DFT results

Al3Ga2Sb5 (space group Cm, #8), neutral point defect V_Al (site 2 of 3), 30-atom supercell, elemental reference states | r²SCAN (remark: doubtful: it includes the strain energy of another functional's geometry) | formation energy 3.00 eV
Ag2K4SbAs (space group Amm2, #38) | PBEsol (remark: doubtful: it includes the strain energy of another functional's geometry) | formation energy referenced to the Cmcm phases of K2AgAs and K2AgSb 2.994 meV per atom
ZrHfO4 (space group Pc, #7), neutral point defect H_i, supercell of 24 atoms | PBEsol | maximum host-atom displacement 0.255 Å
In3AlMg4 (space group R-3m, #166) | PBEsol | calculated band gap Eg 0.00 eV
NbTaLi2O6 (space group C2, #5) | PBE | hole effective mass (harmonic mean over directions) 1.605 mₑ
La4Sb3 (space group I-43d, #220), point defect Pb_Sb, dopant: Pb, 8.33% | PBE | N(E) within ~0.4 eV of EF 0.838 states/eV per atom
(010) GeSi3C surface (space group Cm, #8), 5.3 Å thick | r²SCAN | N(E) within ~0.2 eV of EF 0.213 states/eV per atom
Sb4Se3Te3 (space group Cm, #8), 2D sheet, 1 monolayer | LDA | cleavage energy 0.31 J m⁻²
Al3Zn2, thin film exposing the (010) face, ~14 Å thick ({110} of the parent cubic lattice), outermost Al replaced by In | PBEsol+D3(BJ) (remark: doubtful) | N(E) within ~0.2 eV of EF 0.388 states/eV per atom
(010) GaPtCa surface (space group Pnma, #62), 4.4 Å thick | r²SCAN+SOC (remark: doubtful: it includes the strain energy of another functional's geometry) | surface energy per unit area 0.96 J m⁻²
(111) face-centered cubic Ru surface, 15.2 Å thick | PBEsol | work function Φ 5.07 eV; vs lab value: Ru (hexagonal close packed, P63/mmc): work function 4.71 eV
chalcopyrite ZnGeAs2 | PBE | E_f -0.16 eV atom⁻¹; vs lab value: formation enthalpy -73.2 kJ/mol
2H-GaP, neutral point defect Ga_i, supercell size: 36 atoms, chemical potential limit: Ga-rich | PBEsol | formation energy 2.84 eV
rock-salt KBr (space group Fm-3m, #225) | r²SCAN | cell volume per atom 36.1 A^3/atom; vs lab value: volume 35.94 Å³/atom (diffraction)
ScAlN2 (space group R-3m), (10-10) surface, 5.3 Å film | PBE | valence band maximum below the vacuum level 4.48 eV
SiO2 (space group Cc), (010) surface, 4.4 Å film | r²SCAN | calculated band gap Eg 6.34 eV; vs lab value: bulk SiO2 (hexagonal, P3121): band gap 8.9 eV (direct)